Calculated properties

monoclinic Na2B8O13 (disodium octaborate) [P21/c, no. 14] by revPBE+D3 -> lattice constant a 8.429 Å, lattice constant b 17.914 Å, lattice constant c 6.554 Å, cell angle β 95.30 degrees
tetragonal Heusler SnFeRh2 by LAK -> lattice constant a 4.217 Å, lattice constant c 7.086 Å [expt.: a = 4.15, c = 6.912 Å (tetragonally distorted Heusler, 293 K)]
ZrSeS [P3m1] by r2SCAN -> lattice constant a 3.750 Å, lattice constant c 6.271 Å
Ba2HgS5 [Pnma] by vdW-DF-cx -> lattice constant a 12.118 Å, lattice constant b 8.534 Å, lattice constant c 8.274 Å [expt.: a = 12.19, b = 8.677, c = 8.371 Å (293 K, diffraction, on the paper's own axes)]
tetragonal Li2B4O7 (dilithium tetraborate) [I41cd, no. 110] by vdW-DF3-opt2 -> lattice constant a 9.450 Å, lattice constant c 10.348 Å [expt.: a = 9.477, c = 10.286 Å (tetragonal)]
alunite (KAl3S2O14H6) by r2SCAN -> lattice constant a 6.988 Å, lattice constant c 17.221 Å [expt.: a = 6.982, c = 17.32 Å (alunite)]
orthorhombic KInTe2O6 [Pnma, no. 62] by optB88-vdW -> lattice constant a 13.298 Å, lattice constant b 5.917 Å, lattice constant c 8.207 Å [expt.: a = 13.304, b = 5.834, c = 8.251 Å (298 K, diffraction, on the paper's own axes)]
perovskite OsNaO3 by HSE06+D3 -> lattice constant a 5.332 Å, lattice constant b 7.503 Å, lattice constant c 5.273 Å [expt.: a = 5.338, b = 5.383, c = 7.582 Å (orthorhombic perovskite, single crystal, Pbnm setting, single-crystal XRD, on the paper's own axes)]
orthorhombic TaTlS3 [Pnma, no. 62] by PBE -> lattice constant a 9.469 Å, lattice constant b 3.526 Å, lattice constant c 14.698 Å [expt.: a = 9.228, b = 3.503, c = 14.209 Å (diffraction, on the paper's own axes)]
monoclinic CuCaP2O7 [P21/c, no. 14] by r²SCAN+U -> lattice constant a 5.225 Å, lattice constant b 8.044 Å, lattice constant c 13.274 Å, cell angle β 111.66 degrees
hexagonal Mo3Ni2O8 [P63mc, no. 186] by r²SCAN+rVV10 -> lattice constant a 5.715 Å, lattice constant c 9.849 Å [expt.: a = 5.757, c = 9.88 Å (300 K, powder diffraction)]
wittichenite Cu3BiS3 by r2SCAN -> lattice constant a 6.659 Å, lattice constant b 7.730 Å, lattice constant c 10.460 Å [expt.: a = 6.706 Å (300 K, powder XRD, on the paper's own axes)]
M'-yttrium tantalate by r²SCAN+D3 -> lattice constant a 5.105 Å, lattice constant b 5.430 Å, lattice constant c 5.294 Å, cell angle β 96.45 degrees [expt.: a = 5.11, c = 5.292 Å (XRD, on the paper's own axes)]
defect chalcopyrite In2HgTe4 by vdW-DF-cx -> lattice constant a 6.260 Å, lattice constant c 12.372 Å [expt.: a = 6.186, c = 12.37 Å (defect chalcopyrite (uncertain), 298 K)]
(NH4)6Sb4(SO4)3F12 [P3] by HSEsol -> lattice constant a 17.096 Å, lattice constant c 7.440 Å [expt.: a = 16.993, c = 7.514 Å (trigonal, single crystal, 153 K, X-ray diffraction)]
sursassite (Mn2Al3Si3O14H3) by AM05 -> lattice constant a 8.679 Å, lattice constant b 5.763 Å, lattice constant c 9.664 Å, cell angle β 109.42 degrees
orthorhombic Ag2NbS8P2 [Pnma, no. 62] by vdW-DF3-opt2 -> lattice constant a 12.114 Å, lattice constant b 26.643 Å, lattice constant c 6.739 Å [expt.: a = 12.219, b = 26.372, c = 6.752 Å (diffraction, on the paper's own axes)]
Heusler SnHfRu2 [Fm-3m, no. 225] by LDA -> lattice constant a 6.324 Å
orthorhombic SnCu2Tl2S4 [Ibam, no. 72] by LDA -> lattice constant a 5.119 Å, lattice constant b 11.168 Å, lattice constant c 13.225 Å [expt.: a = 5.379, b = 11.268, c = 13.413 Å (175 K, diffraction, on the paper's own axes)]
galena (lead sulphide) [Fm-3m, no. 225] by B3LYP -> lattice constant a 6.076 Å [expt.: a = 5.936 Å (cubic, 299 K)]
tetragonal ZnLa2BaO5 [I4/mcm, no. 140] by r²SCAN0 -> lattice constant a 6.881 Å, lattice constant c 11.539 Å [expt.: a = 6.91, c = 11.598 Å (diffraction)]
orthorhombic BaNaP3O9 [P212121, no. 19] by vdW-DF2 -> lattice constant a 5.854 Å, lattice constant b 11.305 Å, lattice constant c 12.487 Å [expt.: a = 5.785, b = 11.055, c = 12.278 Å (diffraction, on the paper's own axes)]
cubic sodium chlorate by PBE -> lattice constant a 6.707 Å [expt.: a = 6.568 Å (298 K)]
L12 Pd3Fe by rVV10 -> lattice constant a 3.918 Å [expt.: a = 3.855 Å (Cu3Au type, X-ray diffraction)]
AlTi2C MAX phase by r²SCAN-L -> lattice constant a 3.054 Å, lattice constant c 13.658 Å [expt.: a = 3.04, c = 13.6 Å (MAX phase)]
cubic In3Gd [Pm-3m, no. 221] by PBEsol -> lattice constant a 4.579 Å [expt.: a = 4.607 Å (single crystal, 295 K, X-ray diffraction)]
perovskite potassium magnesium trifluoride by HSE06 -> lattice constant a 4.005 Å [expt.: a = 3.973 Å (perovskite, pseudocubic one-formula cell)]
rocksalt yttrium mononitride by r²SCAN+rVV10 -> lattice constant a 4.885 Å [expt.: a = 4.877 Å (NaCl type, 296 K)]
cesium-I by HSE06 -> lattice constant a 6.233 Å [expt.: a = 6.16 Å (bcc, 293 K)]
orthorhombic LiClO4 (lithium perchlorate) [Pnma, no. 62] by HSEsol -> lattice constant a 8.593 Å, lattice constant b 6.787 Å, lattice constant c 4.819 Å [expt.: a = 8.657, b = 6.913, c = 4.832 Å (diffraction, on the paper's own axes)]
B1 niobium(IV) carbide by BLYP -> lattice constant a 4.539 Å [expt.: a = 4.461 Å (γ, fcc (rock-salt))]
monoclinic ZnCs2Ge3S8 [P21/c, no. 14] by HSE06+D3 (remark: it relaxed far from the starting structure) -> lattice constant a 7.214 Å, lattice constant b 16.827 Å, lattice constant c 14.869 Å, cell angle β 125.56 degrees